Q: What does GGA-PBE give for K3RbNi2O4 in #38?
A: The formation energy per atom is -1.15 eV/atom.

Q: What does GGA-PBEsol give for a bismuth-on-magnesium substitution (Bi_Mg) (site 1 of 2) in Mg3Zn2O5 in #139 (1 out of 15)?
A: The energy of substitution is 6.95 eV.

Q: What does GGA-PBEsol give for a neutral oxygen vacancy defect (Vac_O) (site 1 of 5) in K2TaNbO6 in #6 (periodic cell with 30 atoms) (remark: doubtful: the moment doesn't fit the electron count, so bands are partly filled on this k-mesh)?
A: The cell spin magnetic moment is 0.755 μ_B and the maximum local spin moment is 0.033 μ_B.

Q: What does GGA-PBE give for a neutral indium vacancy defect (Vac_In) in InGa3N4 in #186 (periodic cell with 32 atoms)?
A: The cell spin magnetic moment is 2.995 μ_B and the maximum local spin moment is 0.504 μ_B.

Task: estimate the GGA-PBEsol result for a neutral Cu-on-Th antisite in Th2Cu in I4/mcm (24-atom cell).
Answer: mean density of states in a window of roughly ±0.4 eV centred on EF 1.153 states/eV per atom

Task: estimate the SevenNet-0 (machine-learned potential) result for the (110) surface of CoNiSi2 in #25 (film thickness 8.6 Å).
Answer: surface energy 0.93 J/m^2

Task: estimate the GGA-PBE result for ScCoSi in #62.
Answer: mean density of states in a window of roughly ±0.4 eV centred on EF 0.593 states/eV per atom

Task: estimate the GGA-PBEsol result for the (11-20) surface of LiFeSSe in P3m1 (7.0 Å film) (remark: doubtful).
Answer: mean density of states in a window of roughly ±0.2 eV centred on EF 0.774 states/eV per atom

Q: What does DFT-LDA give for a neutral zirconium antisite on the hafnium site (Zr_Hf) in HfZrO4 in #7 (24-atom host supercell, chemical potentials taken from the elemental phases) (remark: doubtful: it includes the strain energy of another functional's geometry)?
A: The energy of formation is 0.33 eV.

In experiments on the (111) surface of Fe (Im-3m), the work function is 4.81 eV ((111) face).
Task: estimate the GGA-PBEsol result for the (111) surface of bcc Fe in #229 (film thickness 4.9 Å).
Answer: E_vac − EF 3.99 eV

In the lab, YTaO4 (P2/c) shows a formation enthalpy of -2067 kJ/mol (M' monoclinic, powder, 298 K, oxide melt solution calorimetry with literature oxide enthalpies).
Task: estimate the vdW-DF2 result for M'-YTaO4 in P2/c (remark: doubtful: it includes the strain energy of another functional's geometry).
Answer: formation energy per atom -3.66 eV/atom

Q: What does GGA-PBE give for Sr2HfTiO6 in #225?
A: The K0 is 166 GPa.

Task: estimate the SCAN result for InGa2SbBi2 in #156.
Answer: mean density of states in a window of roughly ±0.4 eV centred on EF 0.105 states/eV per atom

Task: estimate the PBE+D3(BJ) result for Zn6P3BrCl2 in #157.
Answer: formation energy per atom -0.42 eV/atom

In the lab, bulk HfS2 (P-3m1) shows a band gap of 1.9 eV.
Task: estimate the HSE06@PBE result for a 2D sheet of 1T-HfS2 (number of layers: 3).
Answer: theoretical Eg 2.00 eV

Task: estimate the GGA-PBEsol result for the (010) surface of SrPb in #63 (film thickness 12.2 Å).
Answer: mean density of states in a window of roughly ±0.2 eV centred on EF 0.414 states/eV per atom

As measured, SrTiO3 (Pm-3m) has a band gap of 3.2 eV (298 K).
Task: estimate the PBEsol0 result for cubic SrTiO3.
Answer: theoretical maximum gap around the Fermi energy 3.994 eV and theoretical occupied-unoccupied gap 3.994 eV

Q: What does HSE06 hybrid DFT give for an antimony-on-selenium substitution (Sb_Se) (site 3 of 4) in InGa3Se4 in #156 (6.25% Sb doping, -1% biaxial strain in the (0001) plane) (remark: doubtful)?
A: The cell spin magnetic moment is 0.000 μ_B and the maximum local spin moment is 0.000 μ_B.

Task: estimate the GGA-PBEsol result for the (11-20) surface of Ge3C in #187 (film thickness 3.6 Å).
Answer: surface energy 0.31 J/m^2

Q: What does DFT-LDA give for a 2D sheet of alpha-GeS (number of layers: 4) (remark: doubtful)?
A: The directionally averaged hole effective mass (harmonic mean) is 2.320 m0.

Q: What does PBE+D3(BJ) give for a 2D sheet of SnF4 in #139 (1-layer-thick film)?
A: The IP is 10.64 eV.

Task: estimate the GGA-PBE result for a thin film exposing the (001) face of Sc2InN3 (parent-cubic {110} orientation, with a thickness of about 10 Å).
Answer: CBM depth below vacuum 3.03 eV

Q: What does GGA-PBEsol give for a neutral aluminum vacancy defect (Vac_Al) in In2GaAlAs4 in #160 (32-atom host supercell, chemical potentials taken from the elemental phases)?
A: The energy of formation is 3.36 eV.

Q: What does vdW-DF2 give for Sc2AlN3 in #71?
A: The atomic volume is 11.2 Å3/atom.